When PtGe2 (space group Pnnm) (-1% biaxial strain in the (001) plane) is calculated with r2SCAN meta-GGA, the volume is 17.7 Å³ per atom. In the lab, unstrained PtGe2 (Pnnm) shows a volume of 17.39 Å³/atom (diffraction). We ran GGA-PBEsol on Zr$_{2}$HfSiO$_{8}$ (space group I$\bar{4}$) and found that its directional harmonic mean hole mass ⟨1/m$_{h}$*⟩⁻¹ is 2.117 m_e.